Computed values

We ran HSE06+D3(BJ) on C4H5IN2O (space group P-1) (at 4 GPa) and found that its computed E_g is 4.42 eV.

We ran PBEsol on Au₂CuAg₂ (space group I4mm, tetragonal) (remark: doubtful) and found that its DOS near E_F (about ±0.2 eV) is 0.257 states/eV per atom.

We ran revM06 on CeNF (space group R-3m, rhombohedral) (under +5.4% shear between [1-100] and [0001]) and found that its computed smallest direct gap is 4.359 eV.

We ran PBEsol on AlIn₃O₆ (space group R3, rhombohedral) (under 9 GPa pressure) and found that its volume per atom is 11.0 Å^3/atom.

We ran LDA on Pt₄Cr (space group P-1, triclinic) ((100) biaxial strain, ε = -3.6%) and found that its magnetic moment is 0.00 Bohr magnetons per atom.

We ran SevenNet-l3i5+D3(BJ) (machine-learned potential) on silicon diselenide (space group Ibam, orthorhombic) (uniaxially strained by +1.5% along [100]) and found that its volume per atom is 26.6 Å^3/atom. Experiment gives unstrained SiSe2 (Ibam) a volume of 28.28 Å³/atom (diffraction).

When BiVO₃ (space group Pm-3m, cubic) is calculated with PET-OMat-S (machine-learned potential) (remark: not the ground state), the volume per atom is 12.3 Å^3/atom.

We ran r²SCAN+SOC on Pb₂Li₂YCa (space group P-3m1, trigonal) (remark: doubtful: it includes the strain energy of another functional's geometry) and found that its enthalpy of formation is -0.66 eV atom⁻¹.